DFT results

hexagonal Laves phase Fe2Sc (P63/mmc) / MS2 / ΔHf -0.13 eV per atom
CuFeSe2 (P-42m) / RPBE / calculated minimum vertical gap between the valence and conduction bands 0.48 eV
MoAg2I4O14 (C2/c), on the r2SCAN structure / DD-r²SCANH with spin-orbit coupling / calculated minimum vertical gap between the valence and conduction bands 3.89 eV
Heusler SnZrNi2 / rev-vdW-DF2 / P-wave velocity 4.99 km/s / transverse speed of sound 2.34 km/s / Debye characteristic temperature 311 K [experimental value: Debye temperature = 318 K (Heusler)]
kagome Sn2Fe3 (R-3m) / BEEF-vdW / total magnetic moment per atom 1.30 μ_B/atom [experimental value: net moment = 1.18 μB/atom (roughly, at 5 K)]
PbHfO3 (Pbam) / MS2 / bulk modulus B 139 GPa [experimental value: bulk modulus = 142 GPa (orthorhombic perovskite)]
diphosphorus pentaselenide (P21/c) / r²SCANh / calculated minimum vertical gap between the valence and conduction bands 2.19 eV
bismuthinite (bismuth sulphide) (Pnma) / OFR2 / polycrystalline shear modulus G 17.7 GPa / tensile modulus (isotropic) 45.1 GPa / Poisson's ratio (polycrystalline average) 0.273 / C11 36.9 GPa / C12 21.2 GPa / C13 16.7 GPa [experimental value: Young's modulus = 41.5 GPa]